Computed values

crystal; symmetry; method; remark; bulk modulus K [GPa]; expt.
AgCu₃O₂ (silver copper oxide); R-3m; PBE; doubtful; 70; -
AlIn3PAs2Sb; Pm; MACE-MPA-0 (machine-learned potential); -; 56; -
HfTiCN; P4/mmm; PBEsol; -; 270; -
Pd; Fm-3m; r2SCAN+rVV10; -; 199; bulk modulus 184 GPa (fcc)
half-Heusler ZnLiAs; -; PET-OMAD-S (machine-learned potential); -; 58; -
Al₂CS; R3m; PET-MAD-S 1.6+D3(BJ) (machine-learned potential); -; 101; -
PtSn₃Se₇S; Cm; PET-OMat-S (machine-learned potential); -; 31; -
MgScB₄ (magnesium scandium boride); Immm; PBE; -; 170; -
intermetallic Fe₂PtPd; Pmmm; MACE-MPA-0 (machine-learned potential); -; 187; -
intermetallic FeCu₃; P4/mmm; EAM (force field); -; 133; -
Be₂YNbSi₂ (beryllium yttrium niobium silicide); P-3m1; PET-OMat-S (machine-learned potential); -; 128; -
intermetallic LaSnPb₂; P4/mmm; PBE; -; 50; -
fcc Sr; -; r2SCAN+D3(BJ); -; 13; bulk modulus 12.4 GPa (quoted experiment)
MoW₂S₅Te; Cm; PET-OMAD-S+D3(BJ) (machine-learned potential); -; 75; -
intermetallic TaNb₃Ru₄; Cmmm; PET-MAD-S 1.6 (machine-learned potential); -; 205; -
Zr₃CN₂; P2₁/m; PET-OMat-S (machine-learned potential); -; 230; -
MnCdSSe; R3m; SevenNet-l3i5 (machine-learned potential); not the ground state; 66; -
ZnMgGe₄O₁₀; Amm2; SevenNet-l3i5 (machine-learned potential); -; 162; -
antiperovskite PbCa₃O; -; MACE-MPA-0 (machine-learned potential); -; 54; -
intermetallic Mn₂Fe₃Co₃; R-3m; MEAM (force field); -; 195; -
SnHf₂SiO₈; I-4m2; PBE; -; 193; -
BiTaS₄ (bismuth tantalum sulfide); Cm; PBE+D3(BJ); -; 37; -
HgCd₅S₃Te₂Se; Pm; PET-OMAD-S+D3(BJ) (machine-learned potential); -; 54; -
Ni₂PAs; P-6m2; PET-OMat-S (machine-learned potential); -; 150; -